We ran OFR2 on TaTi2W3 (P4/mmm) and found that its density of states within about 0.2 eV of the Fermi level is 1.395 states/eV per atom.
When KRb3Sr4Bi4 (I4mm) is calculated with HSE06 hybrid DFT, the formation energy is -0.79 eV/atom.
When MoAl5 (P-62m) is calculated with GGA-PBEsol, the lowest optical phonon at the zone centre (negative if imaginary) is 162.5 cm⁻¹, the resistivity from phonons at 300 K (in the basal plane) is 38.68 μΩ cm, the resistivity from phonons at 300 K (along c) is 22.23 μΩ cm and the electrons' mean free path at 300 K is 4.588 nm.
We ran PET-OMAD-S (machine-learned potential) on CdGa4Sb4Se (R3m) (remark: without LO-TO splitting) and found that its highest zone-center phonon is 236 cm-1.
When Sn2Si3Ge3 (Pm) (+1% uniaxial strain along [001]) is calculated with DFT-LDA, the energy relative to the unstrained cell is 0.867 meV/atom and the uniaxial stress, positive in tension is 1.184 GPa.
When CaHg4S3Te2 (R3m) is calculated with HSE06 hybrid DFT, the computed band gap is 0.00 eV.
As measured, unstrained Si (Fd-3m) has a volume of 20.02 Å³/atom (diffraction). We ran SCC-DFTB (tight binding) on hexagonal diamond Si (P63/mmc) (under biaxial strain of -0.75% in the (0001) plane) and found that its volume is 20.1 Å³/atom.
We ran GGA-PBEsol on Hf3ZrCN3 (Pm-3m) and found that its volume is 11.7 Å³/atom.